## LuScIr6B4 (P6/mmm)
r²SCAN results
volume: 13.0 Å³/atom

## orthorhombic NiSc5Si4 (Cmcm)
GGA-PBE results
formation energy: -0.77 eV/atom

## monoclinic NiY4As (P21/m)
r²SCAN results
largest atomic moment: 0.24 μB
magnetisation: 0.11 T
size of the spin polarisation at Fermi level: 9 %
lead of parallel spins over the best other order: 0.0 meV per magnetic atom

## KZnBe3F9 (P-6c2)
r2SCAN0 results
volume: 12.7 Å³/atom
lab value: volume = 12.90 Å³/atom (diffraction)

## triclinic Cr2Fe3Cu5S10 (P1)
HSE results
volume: 18.0 Å³/atom

## Sr2TaO3N (I4mm)
r2SCANh results
magnetic moment: 0.00 μB/atom

## monoclinic NbAuTl2O4 (C2/m)
r2SCAN+rVV10 results
volume: 22.5 Å³/atom

## M-yttrium niobate
r2SCAN+rVV10 results
magnetic moment: 0.00 μB/atom

## tetragonal MnLiP (P4222)
r2SCAN+rVV10 results
largest atomic moment: 3.94 μB
magnetisation: 0.00 T
lead of parallel spins over the best other order: -476 meV per magnetic atom

## cubic silver iodide (Fm-3m)
HSEsol results
magnetic moment: 0.00 μB/atom

## c-zirconium(IV) nitride (I-43d)
r²SCAN results
density: 7.04 g/cm³
energy above competing phases: 61 meV/atom
cohesive energy: 6.92 eV/atom
lab value: density = 7.15 g/cm³ (cubic (c-Zr3N4))

## orthorhombic BeIr2YB (F222)
GGA-PBE results
formation energy: -0.69 eV/atom

## GdPt2In (P63/mmc)
r²SCAN results
formation energy: -1.03 eV/atom

## monoclinic V2CrO7 (C2/m), element: Li
r²SCAN results
theoretical band gap once filled with Li: 0.00 eV

## monoclinic HfZnN2 (P2/m)
r²SCAN results
volume: 12.1 Å³/atom

## orthorhombic Co3GeSi2 (Pmc21)
r²SCAN results
magnetic moment: 0.00 μB/atom

## Na2UTiO6 (R-3)
r²SCAN results
volume: 12.3 Å³/atom

## MgSnF6 (R-3)
r2SCAN+rVV10 results
magnetic moment: 0.00 μB/atom

## tetragonal magnesium nitride (P-4m2)
r²SCAN results
density: 2.55 g/cm³
cohesive energy: 3.55 eV/atom
lab value: Mg3N2 (Ia-3): density = 2.712 g/cm³ (298 K), cohesive energy = 442.96 kcal/mol (enthalpy of atomisation at 298.15 K)

## orthorhombic CuRb2Sb (Cmcm)
mBJ results
theoretical excess of the least direct gap over the band gap in mBJ: 0.00 eV

## rocksaline WMgN2
GGA-PBE results
formation energy: -0.80 eV/atom

## orthorhombic magnesium selenate (Pnma)
r²SCAN results
density: 3.73 g/cm³
energy above competing phases: -68 meV/atom
cohesive energy: 4.17 eV/atom

## triclinic trichloroisocyanuric acid (P1)
r2SCAN+D4 results
density: 2.00 g/cm³

## Y2HfWO8 (I-4)
r²SCAN results
formation energy: -3.40 eV/atom